[HSE06] wolframite-type MnMoO4: calculated band gap = 2.81 eV
[HSE06] calcium ferrite-type CaAl2O4 (space group Pnma): calculated band gap = 6.76 eV
[HSE06] CuPt-ordered GaAlAs2 (space group R3m): calculated band gap = 1.72 eV
[r2SCAN+rVV10] Pb7Bi4Se13 (space group C2/m): calculated band gap = 0.77 eV [experiment: band gap 0.29 eV (monoclinic)]
[HSE06] cubic BaF2 (space group Fm-3m): calculated band gap = 8.76 eV [experiment: band gap 10.59 eV]
[r²SCAN] TiFeP (space group Pnma): calculated band gap = 0.00 eV
[HSE06] PtIn6Ga2O8 (space group Fm-3m): calculated band gap = 1.59 eV
[r2SCAN+U] natisite-type Li2VSiO5: calculated band gap = 2.27 eV
[HSE06] K2PbIn2O6 (space group C2/m): calculated band gap = 3.12 eV
[r2SCAN+U] Mn(BF4)2 (space group Pnma): calculated band gap = 6.59 eV
[HSE06] K2TeI6 (space group P21/c): calculated band gap = 2.17 eV [experiment: optical gap 1.38 eV (optical)]
[HSE06] C2N2 (space group Pbca): calculated band gap = 6.23 eV